First-principles data

Calculations on HfTiSi2O8 in I-4m2, No. 119 (in the HfSnSi2O8 lattice) with revPBE yield a calculated band gap of 2.34 eV.

Calculations on VN in P-6m2, No. 187 (in the NbN lattice) with PBE yield a nearest-neighbor distance averaged over all atoms of 2.236 Å and a mean distance between the vanadium site and the 6 closest atoms of 2.236 Å.

Calculations on LiAsSe2 in C2/m (started as C2/m) with PBE+D3 yield a Hill shear modulus of 19.21 GPa, an aggregate Young's modulus Y (VRH) of 46.80 GPa, a Poisson's ratio (Voigt–Reuss–Hill average) of 0.218, a polycrystalline longitudinal sound velocity of 3.369 km s⁻¹, a vt (polycrystal) of 2.022 km s⁻¹ and a Debye temperature from elastic constants of 240.7 K.

Calculations on Hf5Nb3C8 in P4/mmm (P4/mmm order with 17% unlike pairs) with PBEsol yield a lattice parameter along the a axis of 3.218 Å, a length of lattice vector c of 18.20 Å, a density ρ of 11.16 g/cm^3 and a nearest-neighbor distance averaged over all atoms of 2.244 Å.

With GFN1-xTB (tight binding), we obtain for Ge5Si9 in R3m a cell volume per atom of 22.8 Å³/atom.

With PBEsol, we obtain for PbGe3Se4 in Cm, No. 8 a minimum first-shell coordination distance d_min of Se of 2.633 Å and a first-shell Se bond distance (max.) of 3.139 Å.

Calculations on K3Cl2I in P-6m2, No. 187 with PBE yield a hole eff. mass (directional harmonic avg.) of 0.997 m_0.

Calculations on Ge2Si3 in C2/m, No. 12 with GFN1-xTB (tight binding) yield a hole eff. mass (directional harmonic avg.) of 0.209 m_0.

In experiments on InSb (zincblende, F-43m), the shear modulus is 24.2 GPa (isotropic polycrystal average) and the Young's modulus is 61.9 GPa (isotropic polycrystal average). Calculations on wurtzite InSb (initially wurtzite) with PBE+D4 (remark: doubtful) yield a Hill shear modulus of 18.03 GPa, an aggregate Young's modulus Y (VRH) of 47.32 GPa, a stiffness matrix element C11 of 67.36 GPa, a stiffness matrix element C12 of 34.47 GPa, a stiffness matrix element C13 of 22.53 GPa and a stiffness matrix element C33 of 84.78 GPa.

As measured, CdSiO3 (P21/c) has a volume of 12.62 Å³/atom (293 K, diffraction). Calculations on CdSiO3 in C2/m, No. 12 with r2SCAN yield a cell volume per atom of 10.7 Å³/atom.

Calculations on cubic perovskite AgMgF3 (in the NaMgF3 lattice) with PBEsol yield a nearest-neighbor distance averaged over all atoms of 2.117 Å and a mean distance between the silver site and the 12 closest atoms of 2.765 Å.

Calculations on ZrNbN2 in P4/mmm, No. 123 with PET-OMAD-S (machine-learned potential) yield a cell volume per atom of 11.1 Å³/atom.